r²SCAN run on tetragonal FeNiIr2 (I-4m2) finished: net magnetization = 1.00 μ_B/atom
r²SCAN+U+rVV10 run on triclinic CsPb2TiCl8 (P-1) finished: effective valence band density of states (300 K) = 1.9e+20 per cm³, energy separation to the next valence band of the same spin = 1.21 eV, splitting between the highest spin-up and highest spin-down valence states = 1.25 eV
HSE run on monoclinic Er(SeO3)F (P2_1/c) (remark: 4f levels left out) finished: calculated min. direct gap = 6.03 eV
r²SCAN+rVV10 run on orthorhombic HgC4N2H4Cl2 (Imma) finished: mean atomic volume = 12.8 Å3/atom; vs measured: volume 13.50 Å³/atom (293 K, diffraction)
r²SCAN run on Pt9CuSn2 (P4/mmm) finished: Pt 5d PDOS at E_F (states/eV/Pt atom) = 0.82, Cu 3d PDOS at E_F (states/eV/Cu atom) = 0.50, Sn 5s PDOS at E_F (states/eV/Sn atom) = 0.15, Sn 5p PDOS at E_F (states/eV/Sn atom) = 0.14
r²SCAN run on tetragonal La2Pt4Sn3Ge (P-4m2) finished: Ge 4p PDOS at E_F (states/eV/Ge atom) = 0.26
r²SCAN run on BiScO3 (R-3) finished: average Bader charge of Bi = 1.91 e, average Bader charge of Sc = 2.09 e, average Bader charge of O = -1.33 e
r²SCAN+rVV10 shifted to the HSE06 gap run on monoclinic Sm2TmIn3Se6 (C2/m) finished: RI at 589 nm (along a) = 3.30, refractive index along the b axis at 589 nm = 3.30, refractive index along c* at a wavelength of 589 nm = 3.69
r²SCAN run on Aurivillius-phase Ca2Bi4Ti5O18 finished: O 2p orbital occupancy per atom = 5.0, oxygen 2p band centre (filled states only, valence band top at zero) = -2.38 eV
r²SCAN shifted to the HSE06 gap run on monoclinic Rb3TcN3 (P2_1/c) finished: calculated optical absorption onset relative to E_g = 0.22 eV, E_onset (direct absorption, α = 10/μm) = 2.92 eV, direct absorption coefficient at 589 nm = 0.00 per μm, ideal solar cell efficiency for a 0.5 μm thick absorber with direct absorption only = 11.4 %
r²SCAN+rVV10 run on Sb5Se8 (F-43m) finished: wavelength of the reflectance dip = 720 nm, reflectance at the local minimum of the reflection spectrum = 35 %
r²SCAN run on Mn3Ni2Si (Fd-3m) finished: mean Mn Bader volume = 12.9 Å^3, mean Ni Bader volume = 12.7 Å^3, mean Si Bader volume = 11.9 Å^3
r²SCAN run on cubic Ir2NiGa (Fm-3m) finished: shortest Ir–Ga bond length = 2.58 Å, shortest Ir–Ni bond length = 2.58 Å
r²SCAN+rVV10 run on monoclinic C7H17Br2MnNO4 (P2_1) finished: V_zz at the N nucleus = 2.09 ×10²¹ V/m², electric field gradient asymmetry η at the nitrogen nucleus = 0.91, unsigned quadrupole coupling constant (QCC) of N = 1.03 MHz, maximum nitrogen nuclear quadrupole resonance (NQR) frequency = 1.01 MHz, V_zz at the Mn nucleus = 1.06 ×10²¹ V/m², electric field gradient asymmetry η at the manganese nucleus = 0.16
r²SCAN run on monoclinic Mn2Zn6Ge (C2/m) finished: shortest Mn–Ge bond length = 2.61 Å, Zn–Zn nearest-neighbor distance = 2.62 Å
r²SCAN run on tetragonal LaMnFeP2 (I-4m2) finished: elastic modulus c11 = 172 GPa, elastic modulus c12 = 45.2 GPa, elastic modulus c13 = 59.2 GPa, elastic modulus c33 = 88.7 GPa, elastic modulus c44 = 50.2 GPa, elastic modulus c66 = 63.9 GPa